Calculated properties

Formula & Symmetry & Case & measured & Theory & Remark & Volume per atom [Å³/atom] \\
\hline
Cu1 P2 & #14 & +0.8% uniaxial strain along [010] & unstrained Cu1 P2 (P21/c): volume 16.14 Å³/atom (diffraction) & PET-OMAD-S+D3(BJ) (machine-learned potential) & - & 15.0 \\
Co1 Ni3 Si8 & #12 & - & - & GFN1-xTB (tight binding) & - & 14.5 \\
TiZr2N3 & P-3m1 & - & - & optB88-vdW & - & 11.4 \\
Mn1 Ta2 V1 & #10 & +2% biaxial strain in the (001) plane & - & MACE-MPA-0 (machine-learned potential) & - & 15.6 \\
ordered Zn2Ge0.5Si0.5O4 & #156 & - & - & SevenNet-0 (machine-learned potential) & - & 11.4 \\
Co2 Ni1 P2 Rh1 & #189 & at 10 GPa & - & GGA-PBE & - & 11.2 \\
O8 V3 W1 & #12 & - & - & MACE-MPA-0 (machine-learned potential) & - & 11.1 \\
Ga3P2As & P-4m2 & +1.5% uniaxial strain along [100] & - & PET-OMAD-S (machine-learned potential) & - & 21.1 \\
Hf1 N3 Nb2 & #123 & - & - & r²SCAN & - & 11.0 \\
LuAgPF & R3m & at 4 GPa & - & PBE+D3(BJ) & - & 15.7 \\
ordered In0.5Ga0.25Al0.25P & #82 & - & - & GGA-PBEsol & - & 22.6 \\
Br2 Cu2 Se1 & #47 & - & - & DFT-LDA & doubtful: it relaxed to a cell whose proportions differ from the given one's by over 8% & 23.8 \\
Cu1 H3 K1 & #140 & -1.2% uniaxial strain along [110] & - & GGA-PBEsol & - & 11.1 \\
ordered ZrGe0.5Si0.5O4 & #82 & -2% biaxial strain in the (100) plane & - & rigid-ion Morse (force field) & - & 10.0 \\
anti-CdCl2-type Cs2O & R-3m & -1.5% biaxial strain in the (0001) plane & unstrained Cs2O (R-3m): volume 33.10 Å³/atom (diffraction) & r²SCAN & - & 33.9 \\
ordered Sn0.5Ge0.25Si0.25 & #115 & -0.5% uniaxial strain along [110] & - & LAK & - & 29.4 \\